{"formula": "Li₂SrSnS₄", "sg": "I4̄2m", "experiment": "volume = 21.94 Å³/atom (296 K, diffraction)", "xc": "DFT (r2SCAN)", "volume [Å³/atom]": 22.4}
{"formula": "Ca₂Au₂Bi", "sg": "Cmmm", "xc": "DFT-PBE", "volume [Å³/atom]": 26.0}
{"formula": "Tl₄Sn₂SiO₃(PO₄)₂", "sg": "P2₁", "xc": "r²SCAN+rVV10", "volume [Å³/atom]": 17.9}
{"formula": "Zr3Nb2Si5", "sg": "Cmcm", "xc": "DFT (r2SCAN)", "volume [Å³/atom]": 16.6}
{"formula": "Th2GeTe", "sg": "R-3m", "xc": "DFT (r2SCAN)", "volume [Å³/atom]": 30.3}
{"formula": "Fe₃Pt₂Ga", "sg": "Cmmm", "xc": "r²SCAN+rVV10", "volume [Å³/atom]": 13.4}
{"formula": "LiPb₂InS₄", "sg": "C2/m", "xc": "r²SCAN+rVV10", "volume [Å³/atom]": 22.6}
{"formula": "HfTiZnB₂", "sg": "Amm2", "xc": "DFT (r2SCAN)", "volume [Å³/atom]": 12.1}
{"formula": "LiYb₂Pt₂", "sg": "Immm", "xc": "DFT (r2SCAN)", "volume [Å³/atom]": 20.1}
{"formula": "BaCeNi₂Si₂", "sg": "P3̄m1", "xc": "DFT-PBE", "volume [Å³/atom]": 21.4}
{"formula": "KMgHF₂", "sg": "Pmma", "xc": "r²SCAN+rVV10", "volume [Å³/atom]": 12.5}
{"formula": "LaSbTe", "sg": "P4/nmm", "xc": "r²SCAN+rVV10", "volume [Å³/atom]": 31.2}
{"formula": "RbBrO3", "sg": "R3m", "xc": "r²SCAN+rVV10", "volume [Å³/atom]": 17.2}
{"formula": "Sr₄In₂N", "sg": "Cmmm", "xc": "DFT (r2SCAN)", "volume [Å³/atom]": 30.1}
{"formula": "BaInGaP₂", "sg": "P6̄m2", "xc": "DFT (r2SCAN)", "volume [Å³/atom]": 26.0}
{"formula": "Na₂MgGeO₄", "sg": "I4̄", "xc": "DFT-PBEsol", "volume [Å³/atom]": 13.3}